{"formula": "Cu2InAlS4", "sg": "I-4, no. 82", "xc": "HSE06 hybrid DFT", "V/N [Å^3/atom]": 20}
{"formula": "CrO2", "sg": "Pnma, no. 62", "xc": "HSE06 hybrid DFT", "V/N [Å^3/atom]": 10, "measured": "CrO2 (P42/mnm): volume = 9.50 Å³/atom (diffraction)"}
{"formula": "τ-Hf2Co21B6", "xc": "r2SCAN meta-GGA", "V/N [Å^3/atom]": 10}
{"formula": "Sr2AuPb2", "sg": "C2/m", "xc": "r2SCAN meta-GGA", "V/N [Å^3/atom]": 31}